{"compound": "Ru4RhAl5", "space_group": "P4/m", "method": "SG4", "density of states within about 0.2 eV of the Fermi level [states/eV per atom]": 0.688}
{"compound": "BaZnOS", "space_group": "P6₃mc, #186", "method": "DFT (PBEsol)", "volume [Å³ per atom]": 20.8, "expt.": "BaZnOS (Cmcm): volume = 19.47 Å³/atom (240 K, diffraction)"}